compound	space group	measured	method	mean atomic volume [Å³/atom]
Ba$_{3}$Ga$_{3}$N$_{5}$	C2/c	volume = 17.38 Å³/atom (293 K, diffraction)	PBE0	17.3